Simulation summary

Within r²SCAN, the (10-10) surface of LiC6 (space group P6/mmm) (3.7 Å film) is found to have a work function φ of 6.46 eV. Measurements on NiLaBN (P4/nmm) find a volume of 13.29 Å³/atom (diffraction). NiLaBN (space group P4/nmm) was studied in PET-OMat-S (machine-learned potential), where its volume equals 13.1 A^3/atom. The (001) surface of Ti3Sn2Sb2 (space group C2/m) (16.1 Å film) was studied in GGA-PBEsol, where its average nearest-neighbor distance equals 2.721 angstrom, its extent of the slab's atomic coordinates along the surface normal equals 13.85 angstrom and its minimum nearest-neighbour distance equals 2.631 angstrom. Within GGA-PBEsol, cadmium germanium nitride (11-20) (space group P3m1) (film thickness 8.2 Å) is found to have an ionization energy of 5.06 eV. Within PBE+D3, CdPbTe2 (space group R3m) is found to have an effective mass of electrons of 0.35 m_0. Na4SbVAs4 (space group I222) was studied in GGA-PBE, where its a-axis lattice constant equals 6.584 angstrom, its unit cell dimension b equals 6.996 angstrom, its unit-cell parameter c equals 12.02 angstrom, its crystal density equals 3.385 g/cc, its average nearest-neighbor distance equals 2.659 angstrom and its minimum nearest-neighbour distance equals 2.373 angstrom. Measurements on Al2Se3 (Cc) find a band gap of 3.1 eV (α, monoclinic). Within SCAN, Al2Se3 (space group Cc) is found to have a calculated energy gap of 2.48 eV. AlSc2Ga3N6 (10-10) (space group P31m) (film thickness 4.9 Å) was studied in GGA-PBEsol, where its average nearest-neighbor distance equals 1.908 angstrom, its extent of the slab's atomic coordinates along the surface normal equals 3.406 angstrom and its minimum nearest-neighbour distance equals 1.859 angstrom.